Calculated properties

Within DFT (PBEsol), Cd₂SeTe (No. 156) ((0001) biaxial strain, ε = +0.8%) is found to have a volume of 31.2 Å^3/atom.
TaVS₅ (No. 6) was studied in DFT (PBE), where its total magnetic moment per atom equals 0.03 μB/atom.
Within DFT (PBEsol), Hf3V2N5 (R-3m) (+3% biaxial strain in the (0001) plane) is found to have a volume of 10.6 Å^3/atom.
CoAgAl₂ (No. 123) ((001) biaxial strain, ε = -2%) was studied in PET-OMat-S (machine-learned potential) (remark: without LO-TO splitting), where its ω_max(Γ) equals 308 cm^-1.
WRuIr2O8 (Cmmm) (-1% biaxial strain in the (010) plane) was studied in DFT (PBE) (remark: doubtful), where its strain energy E_s equals 4.811 meV atom⁻¹.
Within DFT (PBEsol), TiWO₅ (No. 38) ((001) biaxial strain, ε = -1.2%) is found to have a near-Fermi-level density of states (DOS, window half-width ≈ 0.2 eV) of 0.087 states/eV per atom, a strain energy E_s of 6.712 meV atom⁻¹ and an average in-plane stress (tensile positive) of -6.620 GPa.
SiO₂ (silica) (No. 46) ((001) biaxial strain, ε = +0.5%) was studied in Tersoff (force field), where its volume equals 18.9 Å^3/atom. In the lab, unstrained SiO2 (P3221) shows a volume of 12.55 Å³/atom (diffraction).
BaTi2HfO6 (I-42m) was studied in DFT (PBEsol), where its density equals 7.152 g/cm^3, its mean distance to the closest neighbouring atom equals 2.088 Å, its lattice parameter along the a axis equals 5.476 Å, its c-axis length equals 7.861 Å and its average Ti-site bond length (6 nearest neighbors) equals 2.025 Å.
Within DFT (PBE), B₂PN (No. 115) ((001) biaxial strain, ε = -2.4%) (remark: without LO-TO splitting) is found to have an ω_max(Γ) of 923 cm^-1.
Within rev-vdW-DF2, GeSb₂Te₄ (GST124) (No. 160) is found to have a density of 6.292 g/cm^3, a mean distance to the closest neighbouring atom of 2.994 Å, a lattice parameter along the a axis of 4.283 Å, a c-axis length of 41.20 Å and an average Sb-site bond length (6 nearest neighbors) of 3.103 Å. Experimentally, GeSb2Te4 (stable, layered, R-3m) has a density of 6.467 g/cm³ (calculated from lattice parameters).
Ti₂Co₂GeSi (No. 31) was studied in SevenNet-0 (machine-learned potential), where its bulk modulus equals 175 GPa.
Within DFT (PBE), VFe₂Rh (No. 166) is found to have an enthalpy of formation of -0.10 eV atom⁻¹.
Fe₃PtNi (No. 99) (uniaxial [001] strain of +1.6%) was studied in DFT (PBEsol), where its calculated E_g equals 0.00 eV.
Mn₂Fe₅ (No. 166) was studied in MEAM (force field), where its volume equals 12.0 Å^3/atom.
Pd₂Au₃Ag (No. 12) (biaxially strained by +1% in the (001) plane, cell otherwise fixed) was studied in vdW-DF2, where its near-Fermi-level density of states (DOS, window half-width ≈ 0.2 eV) equals 0.370 states/eV per atom, its strain energy E_s equals 2.179 meV atom⁻¹ and its average in-plane stress (tensile positive) equals 1.799 GPa.
Pb2Si6CGe7 (P3m1) was studied in MACE-MPA-0 (machine-learned potential), where its volume equals 22.5 Å^3/atom.